{"compound": "hexagonal titanium molybdenum nitride TiMoN2", "space_group": "P-6m2", "system": "(10-10) in-plane biaxial strain of -2%", "method": "DFT (PBE)", "N(E) within ~0.2 eV of EF [states/eV per atom]": 0.372, "mean Fermi speed [10⁵ m/s]": 2.176, "strain energy per atom [meV atom⁻¹]": 18.02, "average in-plane stress (tensile positive) [GPa]": -14.81}
{"compound": "WPI", "space_group": "P-6m2", "method": "DFT-LDA", "volume [Å³ per atom]": 19.6}
{"compound": "tin platinum selenide SnPtSe4", "system": "atomically thin sheet, uniaxial strain εyy = -1.2%, y in-plane and ⊥ shortest lattice vector", "method": "DFT (PBE)", "VBM depth below vacuum [eV]": 5.51}
{"compound": "W2MoSi6", "space_group": "Fmmm", "system": "+0.75% uniaxial strain along [001]", "method": "MACE-MPA-0 (machine-learned potential)", "strain energy per atom [meV atom⁻¹]": 1.282, "uniaxial normal stress (compression negative) [GPa]": 4.046}
{"compound": "tetragonal LuTiO2S", "space_group": "P4/mmm", "method": "MACE-MPA-0 (machine-learned potential)", "VRH shear modulus G [GPa]": 42.74, "isotropic Young's modulus in the Voigt–Reuss–Hill (VRH) scheme [GPa]": 115.6, "elastic stiffness coefficient c11 [GPa]": 338.2, "elastic stiffness coefficient c12 [GPa]": 148.4, "elastic stiffness coefficient c13 [GPa]": 46.97, "elastic stiffness coefficient c33 [GPa]": 151.5}
{"compound": "rhombohedral lanthanum iron oxide", "system": "(0001) in-plane biaxial strain of -4.5%", "method": "DFT (PBE)", "directional harmonic mean hole mass ⟨1/mh*⟩⁻¹ [m_0]": 0.463, "max. atomic spin moment ms [μB]": 3.617, "strain energy per atom [meV atom⁻¹]": 61.91, "average in-plane stress (tensile positive) [GPa]": -19.30, "measured": "unstrained LaFeO3 (orthorhombic perovskite, Pnma): ordered moment = 4.6 μB (for Fe)"}
{"compound": "In3GaN4", "space_group": "P-43m", "method": "mBJ", "calculated lowest direct band-gap energy E_dir [eV]": 0.895}
{"compound": "Ga6TeSe2S3", "system": "atomically thin sheet, ε = +1.6% along the shortest lattice translation, zero transverse strain", "method": "optB88-vdW", "remark": "doubtful", "VBM depth below vacuum [eV]": 5.98}